First-principles data

Formula & Symmetry & Functional & Result & measured \\
\hline
LiAuO2 & #63 & PET-OMat-S (machine-learned potential) & volume 13 Å³ per atom & - \\
CdI2-type tin(IV) selenide & - & optB88-vdW & volume 27 Å³ per atom & volume = 25.73 Å³/atom (diffraction) \\
K3HF2 & #71 & HSE06 & calculated band gap 5.4 eV & - \\
Ti2TaAl5 & Pmm2 & HSE06 & density of states within about 0.2 eV of the Fermi level 0.313 states/eV per atom; shear modulus (Hill average) 88.39 GPa; Young's modulus (Hill average) 215.8 GPa; Poisson's ratio (Hill average) 0.221; longitudinal speed of sound in a polycrystal 6.774 km/s; transverse speed of sound in a polycrystal 4.055 km/s & - \\